{"compound": "BrNbS", "space_group": "Imm2", "method": "DD-r2SCANH with spin-orbit coupling", "theoretical E_gap [eV]": 0.94}
{"compound": "BeNaP", "space_group": "P4/nmm", "system": "start: r²SCAN", "method": "GW (G0W0 from r2SCAN)", "theoretical E_gap [eV]": 2.71}
{"compound": "AgF₆Ru", "space_group": "R3̄", "method": "r²SCAN", "theoretical E_gap [eV]": 1.01}
{"compound": "BrCl₂Sc₂", "space_group": "C2/m", "method": "HSE", "theoretical E_gap [eV]": 1.06}
{"compound": "AlLa₃", "space_group": "Pm3̄n", "method": "r²SCAN", "theoretical E_gap [eV]": 0.00, "lab value": "AlLa3 (P63/mmc): band gap 0 eV (a metal, no gap)"}
{"compound": "BiCuEu", "space_group": "P6₃/mmc", "method": "r2SCAN+rVV10", "theoretical E_gap [eV]": 0.00, "lab value": "band gap 0 eV (hexagonal ZrBeSi-type, metallic, no gap)"}
{"compound": "LiMgO₄V", "space_group": "Cmcm", "method": "HSE", "theoretical E_gap [eV]": 5.06, "lab value": "band gap 3.43 eV (powder, UV-Vis diffuse reflectance)"}
{"compound": "Ba4CdS5", "space_group": "R-3m", "method": "HSE", "theoretical E_gap [eV]": 3.04}
{"compound": "cesium superoxide", "space_group": "Fmmm", "method": "r2SCAN+U", "theoretical E_gap [eV]": 0.30}
{"compound": "BiPt₂Te₃", "space_group": "P3m1", "method": "optB86b-vdW", "theoretical E_gap [eV]": 0.00}
{"compound": "Te₆ThZr₂", "space_group": "R3̄", "method": "HSE", "theoretical E_gap [eV]": 0.67}
{"compound": "CsFeCdAs2", "space_group": "P4/nmm", "method": "r²SCAN", "theoretical E_gap [eV]": 0.00}